Computed values

hexagonal BGe3V5 (P63/mcm), Al incorporated on the B sublattice (Al_B), 1-in-4 replacement | DFT-r2SCAN | density of states N(E) averaged over approximately E_F ± 0.4 eV 0.691 states/eV per atom
LuMn6Sn6 (P6/mmm) | r²SCAN+rVV10 | density of states N(E) averaged over approximately E_F ± 0.4 eV 0.654 states/eV per atom | spin polarization near the Fermi level -43.33 % | maximum local spin moment 3.767 μ_B; vs experiment: ordered moment 2.14 μB (for Mn, 2 K, neutron diffraction)
cubic Ni-Cu-In compound Ni4CuIn (F-43m), Ag incorporated on the Ni sublattice (AgNi), 1-in-16 replacement | DFT-r2SCAN (remark: not the ground state; doubtful) | density of states N(E) averaged over approximately E_F ± 0.4 eV 0.939 states/eV per atom
monoclinic tantalum tungsten nitride TaW4N5 (Cm), neutral Ta-on-W antisite (TaW) (site 1 of 2), cell size N_atoms = 30 | DFT-r2SCAN | density of states N(E) averaged over approximately E_F ± 0.4 eV 0.421 states/eV per atom
tetragonal Ta-Pd-Bi compound TaPd6Bi (P4/mmm), neutral Pd-on-Bi antisite (PdBi), cell size N_atoms = 32 | r²SCAN+SOC | density of states N(E) averaged over approximately E_F ± 0.4 eV 0.422 states/eV per atom
CaZnF5 (C2/c), Cd substituting for Zn, 1 in 4 | N12 | density of states N(E) averaged over approximately E_F ± 0.4 eV 0.957 states/eV per atom
tetragonal calcium scandium palladium germanide Ca2ScPd4Ge3 (P-4m2) | DFT-r2SCAN | density of states N(E) averaged over approximately E_F ± 0.4 eV 0.543 states/eV per atom
tetragonal Mo-Co-Ni compound Mo2CoNi (I4/mmm) | DFT-HSE06 | density of states N(E) averaged over approximately E_F ± 0.4 eV 0.527 states/eV per atom | spin polarization near the Fermi level 20.19 % | maximum local spin moment 1.755 μ_B
Cu6Ru6Nb3Ir (P3m1) | DFT (LDA) | density of states N(E) averaged over approximately E_F ± 0.4 eV 0.683 states/eV per atom
trigonal ordered Ta1.75Nb0.25N (P3m1), neutral Ta vacancy defect (VTa) (site 2 of 7), cell size N_atoms = 48 | DFT-HSE06 | density of states N(E) averaged over approximately E_F ± 0.4 eV 0.350 states/eV per atom
orthorhombic Rh-Ni-Pt compound Rh3NiPt3 (Cmcm) | DFT-PBEsol | density of states N(E) averaged over approximately E_F ± 0.4 eV 1.507 states/eV per atom | spin polarization near the Fermi level -6.73 % | maximum local spin moment 0.619 μ_B | mixing energy relative to Rh3Ni4 and Rh3Pt4 in the I4/mmm structure -25.80 meV/atom
orthorhombic lanthanum indium gallium germanide La6In2GaGe (F222) | HSE03 | density of states N(E) averaged over approximately E_F ± 0.4 eV 0.697 states/eV per atom